Computed values

With GLLB-SC, we obtain for Mg5ZnO6 in #164 a theoretical minimum direct band gap of 6.152 eV. Calculations on Sc2Pt2BiSb in #115 with BEEF-vdW yield an enthalpy of mixing ΔH_mix from the F-43m end members ScPtSb and ScPtBi of 2.893 meV per atom. With r2SCAN, we obtain for Pt4Ni in #87 (remark: doubtful: a reported test of magnetic order or of stability may not show what is said of it) a highest zone-center phonon frequency of the computed cell of 195.7 cm⁻¹. With r2SCAN, we obtain for PbSi3CGe3 in #25 a lattice constant a of 3.889 Å, a b lattice parameter of 7.624 Å, a unit-cell parameter c of 5.485 Å, a crystal density of 5.323 g/cm^3 and an average distance from each atom to its closest neighbor of 2.185 Å. Calculations on Na2SrPbI6 in #146 with HSE06 (remark: doubtful: it includes the strain energy of another functional's geometry) yield an E_form of -1.41 eV per atom. With HSE06, we obtain for ordered Mg0.5Zn0.5GeAs2 in #82 an atomic volume of 23.7 Å^3/atom. With PBEsol, we obtain for chalcopyrite CuBSe2 in I-42d an atomic volume of 16.5 Å^3/atom. Calculations on MgCdZn4Se4STe in P1 with PET-OMAD-S+D3(BJ) (machine-learned potential) yield a Hill-averaged shear modulus GH of 20.77 GPa, a Young's modulus E in the Hill approximation of 55.96 GPa, a highest zone-center phonon frequency of the computed cell of 359.1 cm⁻¹, an enthalpy of mixing ΔH_mix from the P1 end members Mg2Zn4Se4STe and Cd2Zn4Se4STe of 3.602 meV per atom, a VRH Poisson's ratio of 0.347 and a longitudinal sound velocity vl (polycrystalline) of 4.148 km/s. Calculations on ordered In0.5Al0.5S0.5Se0.5 in #6 with PET-MAD-S 1.6+D3(BJ) (machine-learned potential) yield an E_form of -0.80 eV per atom. With LDA, we obtain for Pt in #139 an atomic volume of 14.9 Å^3/atom. Experiment gives Pt (Fm-3m) a volume of 15.08 Å³/atom (diffraction). Calculations on LaZnAsO in #166 with MACE-MPA-0 (machine-learned potential) yield an incompressibility of 88 GPa. Calculations on La3Bi6SbAs2 in C2/m with LDA yield an atomic volume of 27.7 Å^3/atom. With MVS, we obtain for Hf2N2Se in Immm (remark: doubtful) an electron effective mass of 0.45 m₀. Calculations on MnIr5 in Cmmm with PBEsol yield a softest optical mode frequency at q = 0 (negative if unstable) of 122.9 cm⁻¹. With PBEsol, we obtain for Ti3Mo2Si2C7 in #160 a Hill-averaged shear modulus GH of 49.12 GPa, a Young's modulus E in the Hill approximation of 136.2 GPa, an elastic constant C11 of 305.4 GPa, an elastic constant C12 of 137.4 GPa, an elastic constant C13 of 143.4 GPa and an elastic constant C33 of 350.4 GPa. With PBEsol, we obtain for ZrAu in #51 an atomic volume of 18.9 Å^3/atom.